Computed values

Q: What does SCAN+rVV10 give for Zn$_{3}$SnSe$_{4}$ [I-42m]?
A: The V/N is 25.6 Å³ per atom.

Q: What does r2SCAN+D3(BJ) give for Se substituting for I ($\mathrm{Se_{I}}$) in a sheet of ZrS$_{2}$I$_{2}$ (1 in 12) (remark: doubtful: it includes the strain energy of another functional's geometry)?
A: The substitutional energy is 1.59 eV.

Task: estimate the HSE06 result for the neutral Bi vacancy ($\mathrm{V_{Bi}}$) (site 2 of 2) in Ba$_{8}$Bi$_{5}$Se [I-4] (28-atom cell, from the pure elements) (remark: doubtful: it includes the strain energy of another functional's geometry).
Answer: E$_{form}$ 1.19 eV

Q: What does PBEsol give for the (010) surface plane of BaV$_{2}$O$_{6}$ (barium metavanadate) [C2/m] (3.7 Å film)?
A: The average nearest-neighbor distance ⟨d$_{NN}$⟩ is 1.777 Å, the height difference between the highest and lowest nuclei in the film is 2.307 Å and the minimum nearest-neighbour distance is 1.650 Å.

Q: What does MACE-MPA-0 (machine-learned potential) give for Hf$_{5}$ZrN$_{4}$O$_{6}$ [Cm]?
A: The shear modulus (VRH average) is 81.88 GPa, the Hill-averaged Young's modulus is 213.4 GPa and the ν (Hill average) is 0.303.

Task: estimate the r2SCAN result for the Hf$_{3}$Pd$_{5}$ (110) surface [P4/mmm] (9.6 Å film).
Answer: surface energy per unit area 1.66 J/m^2

Task: estimate the SevenNet-0 (machine-learned potential) result for the (010) surface of La2Co2Ge2N [C2/m] (7.9 Å film).
Answer: surface energy per unit area 1.00 J/m^2

Q: What does HSE06 give for C substituting for N in ZrTa2N [P4/nmm] (1 in 8)?
A: The electronic density of states near the Fermi level (within about 0.4 eV) is 0.471 states/eV per atom.

Q: What does MACE-MPA-0 (machine-learned potential) give for KYSiSe$_{3}$S [P2$_{1}$]?
A: The shear modulus (VRH average) is 11.68 GPa, the Hill-averaged Young's modulus is 29.65 GPa, the max. Γ phonon freq. (computed cell) is 489.5 cm-1, the excess enthalpy over a mechanical mixture of P21 KYSiS$_{4}$ and P21 KYSiSe$_{4}$ is 2.614 meV atom⁻¹, the ν (Hill average) is 0.269 and the isotropic aggregate V$_{P}$ is 3.219 km/s.

Q: What does HSE12s give for the Fe$_{2}$Co$_{2}$Ni (11-20) surface [R3m] (6.2 Å film)?
A: The computed band gap E$_{g}$ is 0.00 eV.

Q: What does PBEsol give for Hf$_{5}$ZrZn$_{2}$P$_{2}$ [Cm]?
A: The electronic density of states near the Fermi level (within about 0.4 eV) is 0.681 states/eV per atom and the excess enthalpy over a mechanical mixture of Cmcm Zr$_{3}$ZnP and Cmcm Hf$_{3}$ZnP is 0.748 meV atom⁻¹.

Q: What does HSE12s give for the VFeSb (11-20) surface [P6$_{3}$/mmc] (8.7 Å film)?
A: The net magnetic moment μ is 1.47 μB/atom.

Q: What does BEEF-vdW give for a (100)-cut slab of SrAuBi$_{2}$ (about 7 Å thick (on the ordered crystal's own axes), with Eu for the outermost Sr)?
A: The net magnetic moment μ is 1.16 μB/atom.

Task: estimate the PET-OMat-S (machine-learned potential) result for the neutral Ga vacancy ($\mathrm{V_{Ga}}$) (site 3 of 3) in Ga$_{5}$N$_{2}$As$_{3}$ [C2] (30-atom cell, from the pure elements).
Answer: E$_{form}$ 3.14 eV

Task: estimate the rev-vdW-DF2 result for a two-dimensional (2D) nanosheet of HfS$_{2}$Br$_{2}$ [C2/m] (1 layer).
Answer: computed direct band gap 1.881 eV

Task: estimate the PET-OMat-S (machine-learned potential) result for Sb substituting for Pb (site 3 of 3) in Pb4Hf3TiO12 [Pm] (1 in 8).
Answer: substitutional energy 0.62 eV

Q: What does HSE06 give for the (110) surface plane of ZrO$_{2}$ (zirconium dioxide) [C2/m] (9.0 Å film)?
A: The computed direct band gap is 6.000 eV.
When bulk ZrO2 (monoclinic, P21/c) is measured, the smallest direct gap is 5.3 eV (electron energy loss spectroscopy).

Q: What does PBEsol give for a neutral Zr antisite on the vanadium site ($\mathrm{Zr_{V}}$) in Zr$_{2}$VAl$_{3}$ [R-3m] (24-atom cell)?
A: The electronic density of states near the Fermi level (within about 0.4 eV) is 0.861 states/eV per atom.

Task: estimate the optPBE-vdW result for the neutral N vacancy ($\mathrm{V_{N}}$) (next to 1 Al, 1 Ga and 2 In) in In$_{3}$Ga$_{2}$AlN$_{6}$ [P2] (24-atom cell, from the pure elements) (remark: doubtful: it includes the strain energy of another functional's geometry).
Answer: E$_{form}$ 2.60 eV

Q: What does mBEEF give for the SrMnIrP$_{2}$ (100) surface [I-4m2] (7.9 Å film)?
A: The net magnetic moment μ is 0.58 μB/atom.

Q: What does r2SCAN give for Co$_{4}$CuPt$_{3}$Ni$_{6}$ [P1]?
A: The computed band gap E$_{g}$ is 0.00 eV.

Q: What does r2SCAN give for the (100) surface of Fe4Pt2Pd3 [C2/m] (16.0 Å film)?
A: The surface energy per unit area is 2.06 J/m^2.

Task: estimate the r2SCAN result for Mg substituting for In ($\mathrm{Mg_{In}}$) (site 2 of 4) in In$_{4}$Ga$_{3}$P$_{3}$Sb$_{4}$ [P1] (1 in 8).
Answer: length of lattice vector a 4.215 Å, cell length b 9.711 Å, cell length c 10.63 Å, doped-site bond distance d$_{avg}$, averaged over the 4 nearest neighbours 2.744 Å and atomic volume change ΔΩ/Ω$_{0}$ -0.678 %

Q: What does vdW-DF-C09 give for Hf$_{4}$PtS$_{10}$ [C2/m]?
A: The hole effective mass m$_{h}$* harmonically averaged over directions is 0.861 m0.